Simulation summary

Formula & Space group & Method & Result & observed \\
\hline
orthorhombic InB2N2P & Imm2, #44 & DFT-PBEsol & density 3.289 g/cm³; mean distance to the nearest neighbour 1.646 Å; lattice constant a 2.562 Å; lattice constant b 5.235 Å; lattice constant c 14.71 Å; mean distance from the In site to its first shell of neighbours 2.126 Å & - \\
cubic SnO2 (tin oxide) & Fd-3m, #227 & DFT-PBEsol & density 2.877 g/cm³; mean distance to the nearest neighbour 1.919 Å; lattice constant a 8.862 Å; mean distance from the Sn site to its 4 nearest neighbours 1.919 Å & SnO2 (cassiterite, P42/mnm): density = 7.02 g/cm³ (mean value for mineral) \\
Mg3SeTe2 & P-3m1 & DFT-PBEsol & density 4.720 g/cm³; mean distance to the nearest neighbour 2.859 Å; lattice constant a 4.072 Å; lattice constant c 9.974 Å; mean distance from the Mg site to its 6 nearest neighbours 2.881 Å & - \\
hexagonal intermetallic CaCdAl & P-62m, #189 & DFT-PBEsol & density 4.282 g/cm³; mean distance to the nearest neighbour 2.927 Å; lattice constant a 7.328 Å; lattice constant c 4.490 Å; mean distance from the Al site to its 9 nearest neighbours 3.005 Å & - \\
hexagonal InGaO3 (indium gallium oxide) & P6_3/mmc, #194 & DFT-PBE & density 6.429 g/cm³; mean distance to the nearest neighbour 2.017 Å; lattice constant a 3.369 Å; lattice constant c 12.22 Å; mean distance from the O site to its first shell of neighbours 2.102 Å & a = 3.31, c = 12.039 Å (database record of J. Inorg. Nucl. Chem. 30) \\
trigonal InBNAs & P3m1, #156 & DFT-PBEsol & density 6.018 g/cm³; mean distance to the nearest neighbour 1.840 Å; lattice constant a 3.434 Å; lattice constant c 5.797 Å; mean distance from the N site to its first shell of neighbours 1.528 Å & - \\
orthorhombic intermetallic NbTa & Cmmm, #65 & DFT-PBE & density 12.49 g/cm³; mean distance to the nearest neighbour 2.868 Å; lattice constant a 3.312 Å; lattice constant b 4.692 Å; lattice constant c 4.684 Å; mean distance from the Ta site to its 8 nearest neighbours 2.870 Å & - \\
rhombohedral CaTiO3 (calcium titanium oxide) & R-3, #148 & DFT-PBE & density 3.631 g/cm³; mean distance to the nearest neighbour 1.972 Å; lattice constant a 5.331 Å; lattice constant c 15.16 Å; mean distance from the Ca site to its 6 nearest neighbours 2.370 Å & CaTiO3 (orthorhombic, Pnma): density = 4.1 g/cm³ \\
MgO & Fm-3m & DFT-r2SCAN & density 3.626 g/cm³; mean distance to the nearest neighbour 2.098 Å; lattice constant a 4.195 Å; mean distance from the Mg site to its 6 nearest neighbours 2.098 Å & density = 3.6 g/cm³ (periclase, 298 K), a = 4.2 Å (periclase, fully sintered) \\
orthorhombic In2Al2N3P & Pmm2, #25 & DFT (LDA) & density 5.092 g/cm³; mean distance to the nearest neighbour 2.032 Å; lattice constant a 3.392 Å; lattice constant b 3.506 Å; lattice constant c 9.778 Å; mean distance from the In site to its 4 nearest neighbours 2.227 Å & - \\
orthorhombic NbHf2MoC4 (niobium hafnium molybdenum carbide) & Cmm2, #35 & DFT-PBE & density 10.22 g/cm³; mean distance to the nearest neighbour 2.236 Å; lattice constant a 5.759 Å; lattice constant b 6.214 Å; lattice constant c 5.391 Å; mean distance from the Hf site to its 6 nearest neighbours 2.361 Å & - \\
orthorhombic MgHg2ZnTe4 (magnesium mercury zinc telluride) & Pmm2, #25 & DFT-PBEsol & density 6.378 g/cm³; mean distance to the nearest neighbour 2.716 Å; lattice constant a 4.519 Å; lattice constant b 9.082 Å; lattice constant c 6.352 Å; mean distance from the Mg site to its 4 nearest neighbours 2.784 Å & - \\